Calculated properties

Ni<sub>2</sub>AuAgIn<sub>4</sub> in P2/m, no. 10 by r2SCAN -> ρ 9.244 g/cc, mean nearest-neighbor separation 2.621 Å, unit cell dimension a 5.222 Å, lattice parameter b 4.216 Å, c-axis lattice parameter 7.192 Å, ∠(a, c) of the conventional cell 90.47 deg
InAs<sub>2</sub>Al<sub>2</sub>P<sub>5</sub> in C222<sub>1</sub>, no. 20 by r2SCAN -> ρ 3.733 g/cc, mean nearest-neighbor separation 2.376 Å, unit cell dimension a 6.026 Å, lattice parameter b 23.10 Å, c-axis lattice parameter 6.054 Å, ⟨d<sub>NN</sub>⟩ (As site, 4-fold coordination) 2.396 Å
CdCoC<sub>4</sub>N<sub>4</sub>Se<sub>4</sub> in I-4, no. 82 by PBEsol -> ρ 3.274 g/cc, mean nearest-neighbor separation 1.508 Å, unit cell dimension a 11.14 Å, c-axis lattice parameter 4.836 Å, ⟨d<sub>NN</sub>⟩ (Cd site, 4-fold coordination) 2.655 Å
LiCoFeO<sub>3</sub> in C2, no. 5 by r2SCAN -> ρ 5.393 g/cc, mean nearest-neighbor separation 1.981 Å, unit cell dimension a 5.042 Å, lattice parameter b 8.605 Å, c-axis lattice parameter 5.056 Å, ∠(a, c) of the conventional cell 107.6 deg
yttrium diselenide in P4/nmm, no. 129 by PBEsol -> ρ 6.187 g/cc, mean nearest-neighbor separation 2.906 Å, unit cell dimension a 4.016 Å, c-axis lattice parameter 8.216 Å, ⟨d<sub>NN</sub>⟩ (Y site, 9-fold coordination) 2.975 Å; vs expt.: a = 4.014, c = 8.267 Å (single crystal, single-crystal X-ray diffraction)
Al4ZrGeSe10 in Amm2 by r2SCAN -> ρ 4.489 g/cc, mean nearest-neighbor separation 2.513 Å, unit cell dimension a 12.26 Å, lattice parameter b 5.120 Å, c-axis lattice parameter 12.51 Å, average distance from the Se site to the atoms in its nearest-neighbour shell 2.593 Å
W<sub>3</sub>Se<sub>4</sub>Te<sub>2</sub> in Cm, no. 8, at 4.5 GPa by rev-vdW-DF2 -> ρ 10.07 g/cc, mean nearest-neighbor separation 2.556 Å, ⟨d<sub>NN</sub>⟩ (W site, 6-fold coordination) 2.636 Å
Co3Cu in Pmmn by PBEsol -> ρ 9.382 g/cc, mean nearest-neighbor separation 2.459 Å, unit cell dimension a 4.021 Å, lattice parameter b 4.941 Å, c-axis lattice parameter 4.283 Å, ⟨d<sub>NN</sub>⟩ (Cu site, 12-fold coordination) 2.470 Å
ZnSnO2 in Imma by r2SCAN+D3(BJ) -> ρ 5.423 g/cc, mean nearest-neighbor separation 2.047 Å, unit cell dimension a 5.420 Å, lattice parameter b 5.513 Å, c-axis lattice parameter 8.859 Å, ⟨d<sub>NN</sub>⟩ (Zn site, 4-fold coordination) 1.995 Å
Nb<sub>3</sub>WPt<sub>4</sub>Si<sub>4</sub> in Pm, no. 6 by r2SCAN -> ρ 12.46 g/cc, mean nearest-neighbor separation 2.459 Å, unit cell dimension a 6.420 Å, lattice parameter b 3.818 Å, c-axis lattice parameter 7.370 Å, ∠(a, c) of the conventional cell 90.38 deg
W<sub>3</sub>Ru<sub>3</sub>AgAl in Pmm2, no. 25 by r2SCAN -> ρ 13.67 g/cc, mean nearest-neighbor separation 2.490 Å, unit cell dimension a 4.949 Å, lattice parameter b 4.965 Å, c-axis lattice parameter 4.892 Å, average distance from the W site to the atoms in its nearest-neighbour shell 2.777 Å
Ti3Ru2Ir in I4/mmm, I4/mmm order with 56% unlike pairs by r2SCAN -> ρ 10.22 g/cc, mean nearest-neighbor separation 2.657 Å, unit cell dimension a 4.348 Å, c-axis lattice parameter 18.50 Å
CoCu in Pm-3m, no. 221 by r2SCAN -> ρ 9.135 g/cc, mean nearest-neighbor separation 2.436 Å, unit cell dimension a 2.813 Å, ⟨d<sub>NN</sub>⟩ (Co site, 8-fold coordination) 2.436 Å
Rb<sub>2</sub>TlAuH<sub>6</sub> in Fm-3m, no. 225 by PBEsol -> ρ 6.415 g/cc, mean nearest-neighbor separation 2.080 Å, unit cell dimension a 8.429 Å
PbMgSSe in R-3m, no. 166, R3m order with 12% unlike pairs by HSE06 -> ρ 6.120 g/cc, mean nearest-neighbor separation 2.824 Å, unit cell dimension a 4.001 Å, c-axis lattice parameter 80.45 Å
In<sub>2</sub>Sb<sub>2</sub>Se<sub>3</sub>Te<sub>3</sub> in P2/m, no. 10 by r2SCAN+D3(BJ) -> ρ 6.268 g/cc, mean nearest-neighbor separation 2.844 Å, unit cell dimension a 7.127 Å, lattice parameter b 4.129 Å, c-axis lattice parameter 10.09 Å, ∠(a, c) of the conventional cell 102.9 deg
Hf2Mn in C2/m by PBEsol -> ρ 12.96 g/cc, mean nearest-neighbor separation 2.491 Å, unit cell dimension a 10.14 Å, lattice parameter b 4.249 Å, c-axis lattice parameter 6.174 Å, ∠(a, c) of the conventional cell 127.5 deg
MgCd2WN4 in I-42m by r2SCAN -> ρ 6.984 g/cc, mean nearest-neighbor separation 2.002 Å, unit cell dimension a 4.835 Å, c-axis lattice parameter 9.946 Å, ⟨d<sub>NN</sub>⟩ (Cd site, 4-fold coordination) 2.249 Å
Ir7Pd2 in P-31m by PBEsol -> ρ 20.34 g/cc, mean nearest-neighbor separation 2.682 Å, unit cell dimension a 4.703 Å, c-axis lattice parameter 6.640 Å, ⟨d<sub>NN</sub>⟩ (Pd site, 12-fold coordination) 2.725 Å
InGa<sub>4</sub>As<sub>3</sub>Bi<sub>2</sub> in R3m, no. 160 by r2SCAN -> ρ 6.258 g/cc, mean nearest-neighbor separation 2.559 Å, unit cell dimension a 4.265 Å, c-axis lattice parameter 52.38 Å, ⟨d<sub>NN</sub>⟩ (Bi site, 4-fold coordination) 2.687 Å
Cd2MgS2Se in Imm2 by r2SCAN -> ρ 4.244 g/cc, mean nearest-neighbor separation 2.497 Å, unit cell dimension a 4.178 Å, lattice parameter b 12.47 Å, c-axis lattice parameter 5.890 Å, ⟨d<sub>NN</sub>⟩ (Mg site, 4-fold coordination) 2.500 Å
Ge2H6O2Te in Cmcm by HSE06+D3 -> ρ 3.145 g/cc, mean nearest-neighbor separation 1.596 Å, unit cell dimension a 7.545 Å, lattice parameter b 9.692 Å, c-axis lattice parameter 8.981 Å, ⟨d<sub>NN</sub>⟩ (Te site, 2-fold coordination) 1.817 Å
SrBi<sub>2</sub>S<sub>4</sub> in R-3m, no. 166 by r2SCAN+D3(BJ) -> ρ 5.684 g/cc, mean nearest-neighbor separation 2.826 Å, unit cell dimension a 4.088 Å, c-axis lattice parameter 38.38 Å, minimum nearest-neighbour distance for Bi 2.734 Å
TaZr2C2 in P63/mmc by PBEsol -> ρ 8.895 g/cc, mean nearest-neighbor separation 2.227 Å, unit cell dimension a 3.225 Å, c-axis lattice parameter 16.06 Å, ⟨d<sub>NN</sub>⟩ (Zr site, 3-fold coordination) 2.219 Å
Sn<sub>3</sub>NbN in Pm-3m, no. 221 by r2SCAN -> ρ 7.978 g/cc, mean nearest-neighbor separation 2.482 Å, unit cell dimension a 4.585 Å, ⟨d<sub>NN</sub>⟩ (Sn site, 2-fold coordination) 2.292 Å
ScBN<sub>2</sub> in P-6m2, no. 187 by r2SCAN+rVV10 -> ρ 3.421 g/cc, mean nearest-neighbor separation 1.833 Å, unit cell dimension a 3.008 Å, c-axis lattice parameter 15.57 Å, ⟨d<sub>NN</sub>⟩ (Sc site, 3-fold coordination) 1.897 Å
B3 magnesium sulfide by r2SCAN -> ρ 2.063 g/cc, mean nearest-neighbor separation 2.452 Å, unit cell dimension a 5.662 Å, minimum nearest-neighbour distance for Mg 2.452 Å; vs expt.: a = 5.62 Å (zincblende); MgS (Fm-3m): density = 2.68 g/cm³ (pycnometry)
Ga<sub>4</sub>In<sub>4</sub>As<sub>6</sub>BiSb in Pm, no. 6 by r2SCAN -> ρ 5.720 g/cc, mean nearest-neighbor separation 2.577 Å, unit cell dimension a 7.368 Å, lattice parameter b 4.254 Å, c-axis lattice parameter 14.28 Å, ∠(a, c) of the conventional cell 99.93 deg
La<sub>2</sub>Zn<sub>17</sub> in R-3m, no. 166 by PBEsol -> ρ 7.627 g/cc, mean nearest-neighbor separation 2.621 Å, unit cell dimension a 8.955 Å, c-axis lattice parameter 13.07 Å, average distance from the Zn site to the atoms in its nearest-neighbour shell 2.696 Å; vs expt.: a = 9.132, c = 13.334 Å (diffraction)
Cu4Cd3GeBi4 in P-43m by r2SCAN -> ρ 9.291 g/cc, mean nearest-neighbor separation 2.761 Å, unit cell dimension a 6.448 Å, ⟨d<sub>NN</sub>⟩ (Ge site, 4-fold coordination) 2.697 Å
NiAu in Pm-3m, no. 221 by r2SCAN -> ρ 15.25 g/cc, mean nearest-neighbor separation 2.625 Å, unit cell dimension a 3.031 Å, ⟨d<sub>NN</sub>⟩ (Ni site, 8-fold coordination) 2.625 Å
WCo in Pmma by r2SCAN -> ρ 15.73 g/cc, mean nearest-neighbor separation 2.574 Å, unit cell dimension a 4.268 Å, lattice parameter b 2.639 Å, c-axis lattice parameter 4.551 Å, ⟨d<sub>NN</sub>⟩ (W site, 12-fold coordination) 2.635 Å